compound; symmetry; functional; remark; result; measured
Hf2VTa2C5; #8; HSE; -; near-Fermi-level density of states (DOS, window half-width ≈ 0.4 eV) 0.246 states/eV per atom; -
Mn3SnN; #63; HSE; doubtful: it relaxed to a cell whose proportions differ from the given one's by over 8%; "near-Fermi-level density of states (DOS, window half-width ≈ 0.4 eV) 0.194 states/eV per atom; spin polarization ratio near the Fermi energy 42.98 %; maximum site-projected spin moment 4.155 μ_B"; Mn3SnN (Pm-3m): ordered moment = 2.5 μB (powder, for Mn, 250 K, neutron diffraction)